DFT results

When Na₁₂Cs₂S₇ (P-3, trigonal) is calculated with HSE, the computed minimum direct band gap is 2.84 eV and the computed band gap in the presence of spin-orbit coupling is 2.84 eV. We ran HSE on K₂Ca(SO₄)₂·H₂O (P2₁/m, monoclinic) and found that its computed minimum direct band gap is 7.45 eV and its computed band gap in the presence of spin-orbit coupling is 7.45 eV. We ran HSE on CeCsSiSe₄ (P2₁2₁2₁, orthorhombic) and found that its computed minimum direct band gap is 3.17 eV. When Th₂TlNa₃Te₆ (C2/m, monoclinic) is calculated with r2SCAN+rVV10, the computed minimum direct band gap is 1.16 eV and the computed band gap in the presence of spin-orbit coupling is 0.73 eV. When Sr2FeNbO6 (Fm-3m) is calculated with HSE, the computed minimum direct band gap is 3.56 eV. We ran HSE on Cs3AuSi4 (Pmmn) and found that its computed minimum direct band gap is 1.43 eV, its computed band gap in the presence of spin-orbit coupling is 1.20 eV and its computed minimum vertical band gap in the presence of SOC is 1.34 eV. When Ba2TaN3 (C2/c) is calculated with HSE, the computed minimum direct band gap is 3.01 eV, the computed band gap in the presence of spin-orbit coupling is 2.99 eV and the computed minimum vertical band gap in the presence of SOC is 3.00 eV. When Gd₄Si₂O₇Se₃ (I4₁/amd, tetragonal) is calculated with r²SCAN, the computed minimum direct band gap is 2.13 eV. We ran r²SCAN on CaGeF6 (Fm-3m) and found that its computed minimum direct band gap is 7.37 eV. We ran HSE on CoAsO₂Cl (P2₁/m, monoclinic) and found that its computed minimum direct band gap is 3.80 eV. When alpha-tellurium(IV) oxide is calculated with GW (G0W0 from r2SCAN), the computed minimum direct band gap is 4.63 eV, the QP renormalization factor Z_VBM is 0.77, the spectral weight of the quasiparticle peak at the CBM is 0.81, the computed band gap in the presence of spin-orbit coupling is 4.47 eV and the computed minimum vertical band gap in the presence of SOC is 4.54 eV. Measurements on it find a smallest direct gap of 3.79 eV (alpha-TeO2 (paratellurite), powder, diffuse reflectance spectroscopy) and an optical gap of 3.75 eV (α). When Re₂PdBa₄O₁₂ (C2/m, monoclinic) is calculated with HSE, the computed minimum direct band gap is 2.51 eV, the computed band gap in the presence of spin-orbit coupling is 2.44 eV and the computed minimum vertical band gap in the presence of SOC is 2.44 eV. We ran HSE on C₈H₁₆Au₂N₈Ni (C2/m, monoclinic) and found that its computed minimum direct band gap is 2.74 eV and its computed band gap in the presence of spin-orbit coupling is 2.65 eV. We ran HSE on BiYbSr₂Na₃As₂ (Amm2, orthorhombic) and found that its computed minimum direct band gap is 0.88 eV, its computed band gap in the presence of spin-orbit coupling is 0.62 eV and its computed minimum vertical band gap in the presence of SOC is 0.62 eV. When HfAg₂Ba₂Se₅ (C2/m, monoclinic) is calculated with r2SCAN+rVV10, the computed minimum direct band gap is 0.80 eV and the computed band gap in the presence of spin-orbit coupling is 0.41 eV. We ran HSE on LiCs₃P₂O₇ (C222₁, orthorhombic) and found that its computed minimum direct band gap is 6.50 eV and its computed band gap in the presence of spin-orbit coupling is 6.48 eV.